Calculated properties

crystal; space group; observed; functional; average volume per atom [A^3/atom]
ScPtZn2; Pmmn; -; r2SCAN meta-GGA; 15.6
InSnF5; Immm; -; r2SCAN meta-GGA; 17.9
Hf2PtAu6; C2/m; -; r2SCAN meta-GGA; 17.9
InRu₂Si; P4/mmm; -; r2SCAN meta-GGA; 14.4
Ni₂Pd₃Pt₃; Immm; -; r2SCAN meta-GGA; 14.1
Ca₂Sb₂Zn; Ibam; -; r²SCAN+rVV10; 27.9
WMo2Cr; F-43m; -; r2SCAN meta-GGA; 14.7
In2Se3; R-3c; In2Se3 (R-3m): volume 27.85 Å³/atom (diffraction); r²SCAN+rVV10; 25.5
Au₄Ga₃SiSr₂; P4̄m2; -; r2SCAN meta-GGA; 21.1
Cu₃In; Pmmn; -; r2SCAN meta-GGA; 13.8
Au₃La₆N; P2₁/c; -; r2SCAN meta-GGA; 28.9
CsRbRu2S4; Cm; -; r²SCAN+rVV10; 26.4
Ga₃LaRh₂; Cmcm; -; r2SCAN meta-GGA; 18.2
K5Cr2S6; Cc; -; r²SCAN+rVV10; 29.0
AgLaPb; P6₃mc; -; r2SCAN meta-GGA; 27.6
antiperovskite CInLa₃; -; -; r2SCAN meta-GGA; 29.0
N₆YZr₄; Cmcm; -; r2SCAN meta-GGA; 12.8
InSr₂Zn₃; Fmmm; -; r2SCAN meta-GGA; 26.6
CoGeOS; P2₁/m; -; r²SCAN+rVV10; 17.1
Ga₄Ir₃La₂Zn; P4̄m2; -; r2SCAN meta-GGA; 19.1
W3MnIr4; I4/mmm; -; r2SCAN meta-GGA; 14.6
Ag₂PdZn; P4/mmm; -; r2SCAN meta-GGA; 15.6
P₅Y₄Zr; I4/mmm; -; r2SCAN meta-GGA; 21.9
Ni4Pt5Zn; P4/mmm; -; r2SCAN meta-GGA; 13.3